DFT results

aluminum oxybromide (No. 29)
functional: r²SCAN+D4
volume: 20.1 Å³ per atom

Rb2MgBeF6 (No. 225)
functional: r2SCAN
volume: 12.1 Å³ per atom

Cs2WSe4 (No. 88)
functional: r2SCAN
volume: 57.2 Å³ per atom

Cu3ICl2 (No. 119)
functional: r²SCAN+rVV10
volume: 21.3 Å³ per atom

InOF (P42/m)
functional: r2SCAN
volume: 13.4 Å³ per atom
measured: InOF (Fddd): volume 12.48 Å³/atom (diffraction)

Sc2Os5B4 (No. 55)
functional: r2SCAN
volume: 11.8 Å³ per atom

PaRh3B (Pm-3m)
functional: r2SCAN
volume: 15.0 Å³ per atom

ScPt2Al (No. 194)
functional: r2SCAN
volume: 17.0 Å³ per atom

Mn2GeP (Pmma)
functional: r2SCAN
volume: 15.4 Å³ per atom

LiMn2As2 (No. 139)
functional: r2SCAN
volume: 18.7 Å³ per atom

Li4SrN2 (P42/mnm)
functional: r2SCAN
volume: 11.4 Å³ per atom

Li3CuS2 (Ibam)
functional: r2SCAN
volume: 14.7 Å³ per atom

YHCl2 (P63/mmc)
functional: rev-vdW-DF2
volume: 19.5 Å³ per atom

Sc4NiSi5 (No. 59)
functional: PBE
volume: 16.9 Å³ per atom

Rb2CoPdF6 (No. 225)
functional: r²SCANh
volume: 14.8 Å³ per atom

Na8MnO (No. 164)
functional: r2SCAN
volume: 30.6 Å³ per atom

Hg2P2Se6 (No. 15)
functional: r2SCAN
volume: 28.1 Å³ per atom
measured: volume 25.06 Å³/atom (diffraction)

Fe3O4F (No. 5)
functional: r²SCAN+U
volume: 10.5 Å³ per atom

orthorhombic lanthanum gallate (No. 62)
functional: PBE
volume: 12.2 Å³ per atom
measured: volume 11.74 Å³/atom (diffraction)

NpMn2Ge2 (No. 139)
functional: r2SCAN
volume: 18.5 Å³ per atom

La2CrN4 (No. 11)
functional: r²SCAN+rVV10
volume: 15.2 Å³ per atom

silver oxide (No. 131)
functional: PBE
volume: 14.7 Å³ per atom
measured: Ag2O (Pn-3m): volume 17.98 Å³/atom (diffraction)

CdMnO2 (No. 12)
functional: r²SCAN+U
volume: 12.1 Å³ per atom

lithium potassium tungstate (No. 173)
functional: r²SCAN+rVV10
volume: 16.9 Å³ per atom

LaVSb3 (Pbcm)
functional: r2SCAN
volume: 26.3 Å³ per atom

KCr2SbO6 (No. 63)
functional: r2SCAN
volume: 15.1 Å³ per atom

SiO2 (I4/mcm)
functional: r²SCAN0
volume: 12.7 Å³ per atom
measured: SiO2 (P3221): volume 12.56 Å³/atom (diffraction)

IrSi3As3 (No. 8)
functional: r²SCAN+rVV10
volume: 18.4 Å³ per atom

Cs2AgAuCl6 (No. 123)
functional: HSEsol
volume: 28.7 Å³ per atom
measured: Cs2AgAuCl6 (Fm-3m): volume 28.53 Å³/atom (diffraction)

thallium hexafluoroantimonate (No. 148)
functional: PBE
volume: 18.5 Å³ per atom

niobium pentabromide (No. 12)
functional: r2SCAN
volume: 33.9 Å³ per atom
measured: NbBr5 (P-1): volume 30.28 Å³/atom (215 K, diffraction)

HfNbI6 (No. 189)
functional: r²SCAN+D4
volume: 38.5 Å³ per atom